crystal, space group, functional, result, experiment
LiZn, "R-3m, no. 166", AM05, DOS near E_F (about ±0.2 eV) 0.320 states/eV per atom; Fermi velocity averaged over the Fermi surface 9.820 10⁵ m/s, -
wurtzite InN, -, r2SCAN, arithmetic mean of the Voigt and Reuss shear moduli 56.92 GPa; Young's modulus (Voigt–Reuss–Hill average) 150.1 GPa; elastic tensor component C11 221.6 GPa; elastic tensor component C12 108.3 GPa; elastic tensor component C13 88.66 GPa; elastic tensor component C33 226.6 GPa, "C12 = 104 GPa (298 K); InN (P63mc): C11 = 225 GPa (film, grazing-incidence inelastic x-ray scattering), C13 = 108 GPa (film, grazing-incidence inelastic x-ray scattering), C33 = 265 GPa (film, grazing-incidence inelastic x-ray scattering)"